Simulation summary

ordered Pb₂SnSTe₁.₅Se₀.₅ in C2 / PET-OMat-S (machine-learned potential) (remark: doubtful: the cell and its end members may not have kept one structure) / energy of mixing from Pb2SnSSe2 and Pb2SnSTe2 in the Imm2 structure 5.681 meV/atom
Y₂Ag₃ in I4/mmm / r2SCAN+D3(BJ)-ATM / density of states within about 0.2 eV of the Fermi level 0.609 states/eV per atom
TiMo₂TaSi₄ in Pmm2, uniaxial strain ε = +1.5% along [010] / DFT (PBEsol) / lowest optical phonon at the zone centre (negative if imaginary) 96.81 cm⁻¹
Y₃SiC in Pm3̄m / DFT (r2SCAN) / Poisson's ratio (Hill average) 0.193 / longitudinal speed of sound in a polycrystal 6.281 km/s / transverse speed of sound in a polycrystal 3.873 km/s / elastic Debye temperature 453.4 K
CoSn2 in I4/mcm / DFT (r2SCAN) / volume 18.0 Å³/atom [experiment: volume 18.42 Å³/atom (diffraction)]
Na₂SnZrSe₂S₂ in P2/m / hybrid DFT (HSE06) / energy of mixing from Na2SnZrSe4 and Na2SnZrS4 in the P2/m structure 12.60 meV/atom
CaAsH in P2₁/m / PET-OMat-S (machine-learned potential) / lowest optical phonon at the zone centre (negative if imaginary) 69.19 cm⁻¹
InY₂Ag in P4/mmm / vdW-DF3-opt1 / elastic Debye temperature 244.9 K
SrGaB₂O₆ in R3̄ / MVS / density of states within about 0.2 eV of the Fermi level 0.719 states/eV per atom
Ni₃AgN in Pm3̄m, +1.5% (001) biaxial strain / hybrid DFT (HSE06) (remark: without LO-TO splitting) / highest zone-center phonon 605 cm-1
Ca₃Se₂Te in P3̄m1, at p = 1 GPa / PET-OMAD-S (machine-learned potential) / volume 26.5 Å³/atom
ordered Mg₀.₂Hg₀.₂Zn₀.₆Te in R3m / PBEsol+D3 / hole mass (harmonic mean over directions) 0.191 m_e
ordered In₂Sn₀.₅Ge₀.₅S in I4̄ / DFT-LDA / formation energy -0.25 eV/atom
La₃Y₃Zn₃AlGa₂ in Imm2 / hybrid DFT (HSE06) / volume 25.2 Å³/atom
K3Bi3Te2SSe3 in Cm / PET-MAD-S 1.6 (machine-learned potential) / formation energy -0.86 eV/atom
Bi₂WO₆ (bismuth tungsten oxide) in Aea2, -2.25% strain along [010], no Poisson relaxation / DFT-LDA / computed smallest direct gap 2.022 eV